## TaMo (No. 65)
r²SCAN results
volume: 16.7 Å3/atom

## Pb₂CGe (No. 115)
PET-OMat-S (machine-learned potential) results
volume: 26.0 Å3/atom

## Nb₃W₂Mo (No. 156), -1.6% uniaxial deformation along [112̄0]
GGA-PBE results
volume: 16.8 Å3/atom

## B20 NiSi (No. 198), ε_biax = +1% in the (001) plane
GGA-PBE results
volume: 11.6 Å3/atom
lab value: unstrained NiSi (Pnma): volume = 12.09 Å³/atom (diffraction)

## Cr₂GaC MAX phase, -1.5% uniaxial deformation along [11̄00]
GGA-PBEsol results
volume: 10.7 Å3/atom

## Sn2Si4C5Ge (Pm)
PET-OMat-S (machine-learned potential) results
volume: 13.8 Å3/atom

## SiGe₅P₈ (No. 6), under 1.5 GPa
GGA-PBEsol results
volume: 21.6 Å3/atom

## SnGeSi₁₄ (No. 111), ε_biax = -1.6% in the (001) plane
PET-OMat-S (machine-learned potential) results
volume: 21.0 Å3/atom

## Cd₄Se₃Te (No. 156), -3% uniaxial deformation along [0001]
bond-order (force field) results
volume: 28.7 Å3/atom

## CoNi4Al5 (P4/mmm)
EAM (force field) results
volume: 11.4 Å3/atom

## MgTiO₃ (No. 99)
LDA results
volume: 11.7 Å3/atom
lab value: MgTiO3 (R-3): volume = 10.25 Å³/atom (diffraction)

## MnFe₂Al (No. 139)
GGA-PBEsol results
volume: 11.1 Å3/atom